Computed values

We ran PBEsol on V3NiSi4 (R3) and found that its crystal density is 5.382 g/cm^3, its mean nearest-neighbour distance is 2.376 angstrom, its a is 6.566 angstrom, its c lattice constant is 8.029 angstrom and its mean bond length between the V site and its 13 nearest neighbours is 2.655 angstrom.
We ran SevenNet-l3i5 (machine-learned potential) on LuO8Si2Ta (I-4m2, no. 119) and found that its lowest zone-centre optic mode frequency (negative when imaginary) is 128.2 cm⁻¹.
When Mn2FeCo (P4/mmm) (-1% uniaxial strain along [001]) is calculated with SCAN, the electronic density of states at the Fermi level N(EF) is 0.453 states/eV per atom, the mean Fermi velocity ⟨vF⟩ is 3.539 10⁵ m/s, the spin polarisation in the vicinity of the Fermi level is 68.95 % and the highest spin moment of any atom is 2.971 Bohr magnetons.
Experimentally, Co (Fm-3m) has a saturation moment per atom of 1.753 μB (fcc, 0 K). We ran PBE on Co (Fm-3m) and found that its magnetic moment is 1.61 Bohr magnetons per atom.
When AuCdSn2 (P-3m1) (-1.5% biaxial strain in the (10-10) plane) is calculated with PBEsol, the V/N is 24.2 Å³ per atom.
We ran revPBE+D3(BJ) on ordered In0.75Ga0.25S (P3m1, no. 156) and found that its calculated minimum direct band gap is 0.946 eV.
We ran EAM (force field) on TiW6 (Fmmm, no. 69) (remark: without LO-TO splitting) and found that its top zone-centre optical mode is 272 cm⁻¹.
When PbSe (Fm-3m) is measured, the band gap is 0.27 eV (powder, diffuse reflectance). We ran HSE06 on clausthalite (lead selenide) and found that its calculated band-gap energy is 0.69 eV.
When Al2Cu4Pt (R3m, no. 160) ([0001] axis strained uniaxially by -1.6%) is calculated with PBE, the V/N is 13.5 Å³ per atom.
As measured, unstrained Si3N4 (P63/m) has a volume of 10.39 Å³/atom (150 K, diffraction). We ran PBEsol on β-Si3N4 (P63/m) (-1.5% uniaxial strain along [0001]) and found that its V/N is 10.5 Å³ per atom.
When Cl2OSr2 (Cmmm, no. 65) (with the lattice vectors of Ba2OCl2) is calculated with PBEsol, the conduction-band effective mass is 0.40 m0.
When unstrained LiMnO2 (Pmmn) is measured, the volume is 9.23 Å³/atom (diffraction). When lithium manganese(III) oxide (Pmmn, no. 59) (+1% isotropic strain within the (010) plane) is calculated with PET-OMat-S+D3(BJ) (machine-learned potential), the V/N is 9.5 Å³ per atom.
We ran vdW-DF-cx on SnTe4V (P2/m, no. 10) (remark: not the ground state) and found that its N(E) within ~0.2 eV of EF is 0.798 states/eV per atom, its spin polarisation in the vicinity of the Fermi level is 30.53 % and its highest spin moment of any atom is 1.090 Bohr magnetons.
We ran PBEsol on thallium metaphosphate (P-42_1c, no. 114) (+1% uniaxial deformation along [001], cell otherwise fixed) and found that its reciprocal of the direction-averaged inverse hole effective mass is 1.276 m0, its E_strained − E_unstrained is -0.078 meV/atom and its uniaxial normal stress (compression negative) is 0.292 GPa.
When AlNbO4 (P-421m) is calculated with PBE (remark: doubtful: it includes the strain energy of another functional's geometry), the E_form is -2.67 eV atom⁻¹.
When Pb2Ge5Si5 (P3m1) is calculated with PBEsol, the E_form is 0.19 eV atom⁻¹.
When ordered Ta0.5Nb0.5W (C2/m, no. 12) (C2/m ordered phase, 67% dissimilar pairs) is calculated with PET-OMAD-S (machine-learned potential), the E_form is -0.04 eV atom⁻¹.
We ran PBE on Sc3Al2BN6 (P3m1) (on the lattice of Ga3Al2BN6) and found that its conduction-band effective mass is 1.04 m0.
When ordered Hf0.5Ti0.5O2 (P2/c, no. 13) ([001] axis strained uniaxially by -0.5%) is calculated with MACE-MPA-0 (machine-learned potential), the V/N is 11.3 Å³ per atom.
When cryolite-type sodium hexafluoroscandate (biaxially strained by +2% in the (001) plane, cell otherwise fixed) is calculated with PW91, the calculated band-gap energy is 6.86 eV.
Experimentally, unstrained NiFe (P4/mmm) has a volume of 11.49 Å³/atom (diffraction). When L10 NiFe (P4/mmm) (-0.5% biaxial strain in the (001) plane) is calculated with r2SCAN, the V/N is 11.1 Å³ per atom.
When ordered Zr0.5Ti0.5N (P-6m2, no. 187) is calculated with r2SCAN (remark: doubtful), the mean Fermi velocity ⟨vF⟩ is 4.188 10⁵ m/s.
We ran PBE on ordered Al1.5In0.5NAs (P3m1, no. 156) (P3m1 ordered phase, 28% dissimilar pairs) and found that its N(E) within ~0.4 eV of EF is 0.141 states/eV per atom and its relative energy taking the P3m1 atomic ordering with 22% unlike-species pairs as zero is 49.71 meV/atom.
When a two-dimensional crystal of ordered Sn0.5Ge0.5S0.5Se0.5 (biaxially strained in plane by +4%) is calculated with PBEsol, the calculated band-gap energy is 1.31 eV.
We ran LDA on W2Mo2Se7Te (Pm) and found that its calculated minimum direct band gap is 1.113 eV.
Measurements on Si0.5Ge0.5 (diamond-type random alloy, Fd-3m) find a highest zone-centre phonon of 490 cm⁻¹ (film, 300 K, Raman scattering). When zincblende Si0.5Ge0.5 (F-43m, no. 216) (-1.6% isotropic strain within the (110) plane) is calculated with PBEsol (remark: without LO-TO splitting), the top zone-centre optical mode is 420 cm⁻¹.
Measurements on CdSe (P63mc) find a bulk modulus of 55 GPa. When sphalerite-type cadmium selenide is calculated with PBE+D3(BJ), the bulk modulus B is 49 GPa.
We ran r2SCAN+D3(BJ) on TiZrS4 (P-3m1) (-1.2% biaxial strain in the (0001) plane) and found that its lattice strain perpendicular to the (0001) planes is 0.512 %.
When CHfNTi (R3m, no. 160) is calculated with PBEsol, the crystal density is 9.757 g/cm^3, the mean nearest-neighbour distance is 2.186 angstrom, the a is 3.125 angstrom, the c lattice constant is 15.24 angstrom and the mean bond length between the Hf site and its 6 nearest neighbours is 2.239 angstrom.
When MoB (I41/amd) is calculated with rev-vdW-DF2, the N(E) within ~0.2 eV of EF is 0.338 states/eV per atom.
When O9Pb3Ti2Zr (P4/mmm, no. 123) is calculated with PBE0 (remark: doubtful: the step to a band edge, which was taken from another method's bands, may not hold here), the calculated band-gap energy is 3.61 eV.
When LaO8ScTa2 (Cm, no. 8) (+2% uniaxial deformation along [100], cell otherwise fixed) is calculated with PBEsol, the E_strained − E_unstrained is 1.582 meV/atom and the uniaxial normal stress (compression negative) is 2.311 GPa.